DFT results

When orthorhombic ZnGaAlO4 in #74 is calculated with GGA-PBEsol, the theoretical band gap is 3.14 eV.
When monoclinic Sr5AgO6 in #12 is calculated with HSEsol, the theoretical band gap is 0.00 eV.
We ran HSE06 on orthorhombic CaGa2Sn in #62 and found that its theoretical band gap is 0.00 eV.
When a (001)-oriented orthorhombic CaMgIn surface in #62 (8.7 Å film) is calculated with HSE06, the theoretical band gap is 0.00 eV.
When ZrO2 (phase not stated) is measured, the band gap is 5.8 eV (gate oxide). When cotunnite-type ZrO2 in Pnma is calculated with r²SCAN, the theoretical band gap is 3.43 eV.
Experimentally, bulk LiInI4O12 (P-1) has a band gap of 4.27 eV (optical diffuse reflectance). We ran GW (G0W0 from r2SCAN) on a sheet of LiInI4O12 in P-1 (1 layer) and found that its theoretical band gap is 5.97 eV.
When Sc6MnGa5 in Immm is calculated with HSE06, the theoretical band gap is 0.00 eV.
We ran rMS-RPBEl on a (0001)-oriented hexagonal Ti3AsSe3 surface in #176 (8.8 Å film) and found that its theoretical band gap is 0.00 eV.
When the (11-20) surface of Ba2AuN in R-3m (18.0 Å film) is calculated with HSE12s+SOC, the theoretical band gap is 1.04 eV.
When tetragonal TaNbMo2 in #123 is calculated with HSEsol+SOC, the theoretical band gap is 0.00 eV.
When a (100) film of Rh2InSn (about 9 Å thick ({110} on the underlying cubic axes)) is calculated with vdW-DF3-opt1, the theoretical band gap is 0.00 eV.
When rhombohedral VSn2S6 in #148 is calculated with PBEsol+DMFT, the theoretical band gap is 0.00 eV.
When trigonal MnSbTe in #156 is calculated with HISS, the theoretical band gap is 0.00 eV.
As measured, YbNi4As2 (P42/mnm) has a band gap of 0 eV (a metal, no gap). When tetragonal YbNi4As2 in #136 is calculated with r²SCAN, the theoretical band gap is 0.00 eV.
When a (110)-oriented NaCl-type GdP surface (10.0 Å film) is calculated with HSE06, the theoretical band gap is 0.00 eV.
When a (100)-oriented monoclinic TaNb6Mo2 surface in #12 (9.7 Å film) is calculated with GGA-PBEsol, the theoretical band gap is 0.00 eV.
We ran GGA-PBEsol on tetragonal Sr2AgGa in #123 and found that its theoretical band gap is 0.00 eV.
In the lab, BeTe (F-43m) shows a band gap of 2.8 eV (indirect). When cubic BeTe in #216 is calculated with LC-ωPBE, the theoretical band gap is 6.87 eV.
When the (11-20) surface of Co3Zn in R-3m (6.3 Å film) is calculated with HISS, the theoretical band gap is 0.00 eV.
We ran r²SCAN on a (100)-oriented tetragonal MnFe2Ni surface in #139 (5.2 Å film) and found that its theoretical band gap is 0.00 eV.
We ran HSEsol on the (100) surface of Mg2Ru2P in P4/mbm (6.0 Å film) and found that its theoretical band gap is 0.00 eV.
We ran HSEsol on a (11-20) film of La4N2O (about 9 Å thick (on the ordered crystal's own axes), with Gd for the outermost La) and found that its theoretical band gap is 0.00 eV.
We ran HSE12 on trigonal NiPt3O8 in #164 and found that its theoretical band gap is 2.46 eV.
We ran HSE06 on BiSbOS2 in Cm and found that its theoretical band gap is 1.96 eV.